Computed values

* Cs-Rb-Au compound Cs3RbAu4 [No. 229]: LDA average volume per atom 33 Å^3/atom
* pyrite-type PdSe2, Bi-for-Se substitution (Bi_Se), 1 in every 16 substituted: GGA-PBE DOS within ~0.4 eV of E_F 0.567 states/eV per atom
* indium gallium telluride (InGaTe5) [No. 82]: GGA-PBEsol bulk modulus K 21 GPa
* alpha-ZrSi [No. 62], (001)-oriented surface, 7.9 Å thin film: r2SCAN+rVV10 DOS within ~0.2 eV of E_F 0.835 states/eV per atom
* A15 Nb3Al [Pm-3n], Mg substituting for Al, 25% Mg: SCAN DOS within ~0.4 eV of E_F 1.233 states/eV per atom
* monoclinic CoGe, (100)-oriented surface, 17.1 Å thin film: SevenNet-0 (machine-learned potential) surface energy γ 1.5 J/m^2
* In2Ga2P3Bi [No. 8], Sn-for-In substitution (Sn_In) (next to 4 P), 12.5% Sn-doped: GGA-PBEsol cell parameter a 14.12 angstrom, lattice parameter b 3.990 angstrom, c-axis length 7.318 angstrom, mean dopant–neighbour distance over the 4 closest atoms 2.718 angstrom, relative change in mean atomic volume 0.223 %
* fcc Au, (311)-oriented surface, 3.7 Å thin film: GGA-PBE DOS within ~0.2 eV of E_F 0.373 states/eV per atom
* NiAs-type PtBi [No. 194]: LDA DOS within ~0.2 eV of E_F 0.447 states/eV per atom
* Zn2Cd3S3Se2 [Cm]: GGA-PBE avg. distance from Cd to its 4 NNs 2.596 angstrom, avg. distance from Zn to its 4 NNs 2.438 angstrom
* Cs2Au2Br3Cl3 [No. 42], (110)-oriented surface, 8.0 Å thin film: HSE06@PBE (remark: doubtful: the k-mesh, or the interpolation on it, may be too coarse) IP 7.4 eV
* CrNbC2 [P-6m2]: r²SCAN calculated band gap 0.0 eV
* Sb2STe2 [R3m], sheet, 1 layer: PET-MAD-S 1.6+D3(BJ) (machine-learned potential) cleaving energy 0.4 J/m^2
* fcc Ir [No. 225]: GGA-PBE DOS within ~0.2 eV of E_F 0.902 states/eV per atom, Fermi-surface average of v_F 7.987 10⁵ m/s
* lanthanum iridium germanide (LaIrGe3) [No. 107], (100)-oriented surface, 4.4 Å thin film: GGA-PBEsol surface energy γ 1.2 J/m^2
* CdZn3O4 [Amm2]: GGA-PBEsol cell parameter a 3.305 angstrom, lattice parameter b 7.863 angstrom, c-axis length 8.285 angstrom
* rhombohedral Bi [No. 166], (11-20)-oriented surface, 11.4 Å thin film: RPBE (remark: doubtful: it includes the strain energy of another functional's geometry) surface energy γ 0.3 J/m^2; vs measured: Bi (phase not stated): mean surface energy 0.501 J/m² (509 to 518 K)
* GaAl2N3 [P-3m1], (11-20) surface, 5.8 Å film: r²SCAN mean nearest-neighbour (NN) spacing 1.908 angstrom, geometric slab thickness excluding atomic radii 4.296 angstrom, minimum atomic pair distance r_min 1.884 angstrom
* CoNiSi4 [C2/m]: GGA-PBE DOS within ~0.4 eV of E_F 0.215 states/eV per atom
* Lu2TaNbO8 [P2], neutral Ta-on-Lu antisite (site 1 of 2), 24-atom cell: GGA-PBE total spin moment per cell 2 μ_B
* Hf2CSi [Imm2]: SCAN DOS within ~0.4 eV of E_F 0.625 states/eV per atom
* Hf6Te5SeS6, sheet: GGA-PBEsol CBM depth below vacuum 5.0 eV
* tungsten molybdenum sulfide (WMoS4) [No. 59], two-dimensional (2D) nanosheet, layer number N = 1: LDA calculated band gap 1.8 eV; vs measured: WMoS4 (alloy, P63/mmc): band gap 2.2 eV (1 layer, 300 K, scanning tunnelling spectroscopy)
* platinum germanide (PtGe2), slab model of the (010) surface, thickness ≈ 12 Å, Al substituted for the outermost Ge: GGA-PBEsol DOS within ~0.2 eV of E_F 0.488 states/eV per atom